First-principles data

Measurements on BN (hexagonal layered, P63/mmc) find a smallest direct gap of 6.36 eV (film, 300 K, photocurrent excitation spectroscopy).
Q: What does HSEsol give for h-boron nitride (-2.4% axial strain in the [1-100] direction)?
A: The theoretical smallest direct gap is 4.839 eV.

Task: estimate the PBEsol+D3(BJ) result for K2Cd3Te4 in P-43m (at p = 1 GPa).
Answer: theoretical smallest direct gap 1.051 eV

Q: What does LDA give for Mg2ZnO3 in P-3m1 (under biaxial strain of +2.4% in the (0001) plane)?
A: The theoretical smallest direct gap is 2.770 eV.

As measured, GeO2 (rutile, P42/mnm) has a band gap of 4.6 eV.
Q: What does HSE06@PBE give for germania (GeO2) in P63/mmc?
A: The theoretical smallest direct gap is 4.858 eV.

Task: estimate the GLLB-SC result for SiGe in C2/m.
Answer: theoretical smallest direct gap 1.078 eV

Q: What does LAK give for Sn2GeSi in P-4m2 (+1% axial strain in the [110] direction)?
A: The theoretical smallest direct gap is 0.199 eV.

Q: What does HSE06 give for InSbSeTe2 in R3m (remark: doubtful: the step to a band edge, which was taken from another method's bands, may not hold here)?
A: The theoretical smallest direct gap is 0.397 eV.

Task: estimate the HSE06 result for Hf3SiO8 in C2/m.
Answer: theoretical smallest direct gap 4.263 eV

Q: What does PBE0 give for Cu2Sc2S3Se in C2 (-3% axial strain in the [100] direction)?
A: The theoretical smallest direct gap is 3.016 eV.

Q: What does HSE06@PBE give for Al6PAs5 in Pm (under biaxial strain of -4.5% in the (001) plane)?
A: The theoretical smallest direct gap is 1.572 eV.

Task: estimate the HSE06@PBE result for Cd3HgZn2Te6 in P3m1.
Answer: theoretical smallest direct gap 0.955 eV

Task: estimate the PBE0@PBE result for ZrSnS2Se2 in P3m1.
Answer: theoretical smallest direct gap 2.815 eV

Q: What does LDA give for MoSSe in P-6m2 (+1.5% (0001) biaxial strain, out-of-plane dimension fixed)?
A: The theoretical smallest direct gap is 0.790 eV.

In the lab, CdZn3O4 (alloy, P63mc) shows a band gap of 2.46 eV (film, near-band-edge luminescence).
Q: What does PBEsol give for CdZn3O4 in Cm (+2% axial strain in the [100] direction)?
A: The theoretical smallest direct gap is 0.217 eV.

Task: estimate the HSE06@PBE result for Ru4GeSi3 in R3 (under biaxial strain of -3% in the (0001) plane) (remark: doubtful: the step to a band edge, which was taken from another method's bands, may not hold here).
Answer: theoretical smallest direct gap 0.274 eV

Task: estimate the HSE06@PBE result for Cd2SSe in P-4m2.
Answer: theoretical smallest direct gap 1.509 eV